First-principles data

Crystal; Symmetry; Case; Functional; Remark; Result; observed
Nb2Mo5W5; P2/m; 1 + 1 superlattice; vdW-DF3-opt2; -; mean density of states in a window of roughly ±0.4 eV centred on EF 0.505 states/eV per atom; -
RhPt₂; I4/mmm, #139; -; r2SCAN; -; mean density of states in a window of roughly ±0.4 eV centred on EF 1.601 states/eV per atom; -
NbCoNi₄; F4̄3m, #216; -; MS-B86bl; -; "mean density of states in a window of roughly ±0.4 eV centred on EF 0.711 states/eV per atom; spin polarization near the Fermi level -17.53 %; maximum local spin moment 1.697 μ_B"; -
Co₃Ni₃Cu₂; Pmn2₁, #31; superlattice period 2 + 2; r2SCAN; -; "mean density of states in a window of roughly ±0.4 eV centred on EF 0.861 states/eV per atom; spin polarization near the Fermi level -66.72 %; maximum local spin moment 1.909 μ_B"; -
NbMoS4; R-3m; 1 + 1 superlattice; GFN1-xTB (tight binding); doubtful: it relaxed to a cell whose proportions differ from the given one's by over 8%; mean density of states in a window of roughly ±0.4 eV centred on EF 0.771 states/eV per atom; -
NbSeS; R3m, #160; superlattice period 1 + 1; r2SCAN+D3(BJ); -; "mean density of states in a window of roughly ±0.4 eV centred on EF 0.700 states/eV per atom; GH 29.77 GPa; Hill Young's modulus EH 74.69 GPa; C11 171.8 GPa; C12 58.17 GPa; C13 8.25 GPa"; -
HfTiPd₂Ni₂Al₂; Pmn2₁, #31; superlattice period 2 + 2; TM; -; mean density of states in a window of roughly ±0.4 eV centred on EF 0.673 states/eV per atom; -
Hf₄AgHgN₂; P3̄m1, #164; superlattice period 2 + 2; HSE12+SOC; -; mean density of states in a window of roughly ±0.4 eV centred on EF 0.285 states/eV per atom; -
Ta₈CuAuGa₂; P422, #89; superlattice period 1 + 1; r2SCAN; -; mean density of states in a window of roughly ±0.4 eV centred on EF 0.605 states/eV per atom; -
ScTiCuAl₃; P3m1, #156; superlattice period 1 + 1; PBEsol; -; mean density of states in a window of roughly ±0.4 eV centred on EF 0.555 states/eV per atom; -
Zr₆Ge₂N; P3̄1m, #162; -; rev-vdW-DF2; -; mean density of states in a window of roughly ±0.4 eV centred on EF 0.871 states/eV per atom; -
VCuIn; P4/nmm, #129; -; optB86b-vdW; -; mean density of states in a window of roughly ±0.4 eV centred on EF 0.577 states/eV per atom; -
TaRh; P4/mmm, #123; -; LDA; -; mean density of states in a window of roughly ±0.4 eV centred on EF 0.781 states/eV per atom; -
Co₂PdNi₃; P3m1, #156; -; OFR2; -; "mean density of states in a window of roughly ±0.4 eV centred on EF 1.186 states/eV per atom; spin polarization near the Fermi level -68.46 %; maximum local spin moment 1.828 μ_B"; -
antiperovskite Lu₃AlC; -; -; PBEsol; -; mean density of states in a window of roughly ±0.4 eV centred on EF 0.415 states/eV per atom; -
IrNi₃; Imm2, #44; -; HSE06; doubtful: the cells may be in different spin or electronic states, so their differences needn't come from the stated change; "mean density of states in a window of roughly ±0.4 eV centred on EF 0.474 states/eV per atom; spin polarization near the Fermi level -38.22 %; maximum local spin moment 0.903 μ_B"; -
LiMgYAg; F4̄3m, #216; superlattice period 1 + 1; HSE06; -; mean density of states in a window of roughly ±0.4 eV centred on EF 0.752 states/eV per atom; -
Mo₂CoPt; I4/mmm, #139; -; WC; -; mean density of states in a window of roughly ±0.4 eV centred on EF 0.823 states/eV per atom; -
Sr₂CaIn₂Sb₄; C2/m, #12; -; rMS-RPBEl; -; mean density of states in a window of roughly ±0.4 eV centred on EF 0.189 states/eV per atom; -
Zn₂InGaP₂O₂; Pm, #6; superlattice period 2 + 2; r2SCAN; -; mean density of states in a window of roughly ±0.4 eV centred on EF 0.076 states/eV per atom; -
WPtCu; P4/nmm, #129; -; r2SCAN; -; mean density of states in a window of roughly ±0.4 eV centred on EF 0.407 states/eV per atom; -
Hf₂Zr₂FeCoNi₂; Amm2, #38; superlattice period 2 + 2; r2SCAN+rVV10; -; mean density of states in a window of roughly ±0.4 eV centred on EF 0.790 states/eV per atom; -
TiVB₂; P2₁/c, #14; superlattice period 2 + 2; PBEsol; -; mean density of states in a window of roughly ±0.4 eV centred on EF 0.427 states/eV per atom; -
Ba₂Ir₃Pt; R3̄m, #166; -; PBEsol; -; mean density of states in a window of roughly ±0.4 eV centred on EF 0.844 states/eV per atom; -
L12 MnNi₃; Pm3̄m, #221; -; LDA; -; "mean density of states in a window of roughly ±0.4 eV centred on EF 1.185 states/eV per atom; spin polarization near the Fermi level 33.17 %; maximum local spin moment 2.683 μ_B; magnetocrystalline anisotropy energy (positive for an easy axis) 0.000 meV/atom; MCA energy density (+ easy axis, − easy plane) 0.000 MJ/m³; orbital moment m_orb of the most strongly magnetic element 0.038 μ_B"; ordered moment 3.18 μB (Cu3Au type, ordered, for Mn, 298 K, neutron diffraction), magnetic anisotropy constant 0.03 MJ/m³ (L1_2)
WRh; Pmma, #51; -; AM05; -; "mean density of states in a window of roughly ±0.4 eV centred on EF 0.712 states/eV per atom; largest normal-mode wavenumber at the simulation cell's Brillouin-zone center 224.4 1/cm"; -
MgY3Al2; P4/mmm; -; WC; -; mean density of states in a window of roughly ±0.4 eV centred on EF 0.636 states/eV per atom; -
AuIn; Pnma, #62; -; r2SCAN+SOC; -; mean density of states in a window of roughly ±0.4 eV centred on EF 0.301 states/eV per atom; -
NbTaAl; P6₃/mmc, #194; -; MN12-SX; -; mean density of states in a window of roughly ±0.4 eV centred on EF 0.513 states/eV per atom; -
Sr2InSi; Amm2; -; LDA; -; mean density of states in a window of roughly ±0.4 eV centred on EF 0.470 states/eV per atom; -
TaW2; Fd-3m; -; LDA; -; mean density of states in a window of roughly ±0.4 eV centred on EF 0.921 states/eV per atom; -
B19 TiAu; Pmma, #51; -; PBEsol+SOC; -; "mean density of states in a window of roughly ±0.4 eV centred on EF 1.076 states/eV per atom; maximum local spin moment 0.405 μ_B; largest absolute orbital contribution to an atom's magnetic moment 0.004 μ_B"; ordered moment 0.15 μB (orthorhombic Pmma, for Ti, neutron diffraction)